DFT results

At the DFT (r2SCAN) level, YFeN2 in I-42d shows a V/N of 14 Å3/atom.

At the DFT (r2SCAN) level, Zn2NCl in No. 166 shows a V/N of 13 Å3/atom.

At the r²SCAN+rVV10 level, Bi3O2ClF4 in No. 2 shows a V/N of 17 Å3/atom.

At the DFT (r2SCAN) level, SrPbFe2O5 in No. 123 shows a V/N of 13 Å3/atom.

According to r²SCAN+rVV10, stannite-type CuZn2InSe4 has a V/N of 23 Å3/atom.

According to DFT (r2SCAN), CsWSbO6 in No. 46 has a V/N of 15 Å3/atom.

According to DFT (r2SCAN), ScTc2As in Cmcm has a V/N of 16 Å3/atom.

At the r²SCAN+rVV10 level, Cs4Sn3I2Br10 in No. 8 shows a V/N of 38 Å3/atom.

At the r²SCAN0 level, rorisite (calcium fluorochloride) shows a V/N of 17 Å3/atom. When it is measured, the volume is 17.23 Å³/atom (diffraction).

According to DFT (r2SCAN), Ra3Dy4O9 in No. 155 has a V/N of 18 Å3/atom.

At the r²SCAN+rVV10 level, RbAuBr2 in No. 62 shows a V/N of 33 Å3/atom.

According to DFT (r2SCAN), Hf7Ge3O20 in C2/c has a V/N of 11 Å3/atom.

At the r²SCAN+rVV10 level, defect chalcopyrite CdIn2Se4 in I-4 shows a V/N of 29 Å3/atom.

According to r²SCAN+rVV10, BiHgOBr2 in C2/m has a V/N of 24 Å3/atom.

At the DFT (r2SCAN) level, TiWNi2Ir4 in No. 38 shows a V/N of 14 Å3/atom.

At the r²SCAN+U+rVV10 level, chromium(II) chloride in No. 12 shows a V/N of 23 Å3/atom. In experiments on CrCl2 (Pnnm), the volume is 23.00 Å³/atom (diffraction).

At the r²SCAN+rVV10 level, Mg2ScAlSe5 in No. 164 shows a V/N of 23 Å3/atom.

According to r²SCAN+rVV10, Cs2IrO3 in Immm has a V/N of 21 Å3/atom.

According to vdW-DF3-opt2, β-InSe in P63/mmc has a V/N of 30 Å3/atom.

According to DFT (r2SCAN), PaO2H in No. 225 has a V/N of 10 Å3/atom.

According to r²SCAN+rVV10, La4Sb3O4 in No. 38 has a V/N of 23 Å3/atom.

At the DFT (PBE) level, Zr3Nb2Si3 in No. 193 shows a V/N of 18 Å3/atom.

According to DFT (r2SCAN), Cr2IrB2 in Pnnm has a V/N of 10 Å3/atom.

At the r²SCAN+rVV10 level, Hg3Au2S4 in P-42c shows a V/N of 24 Å3/atom.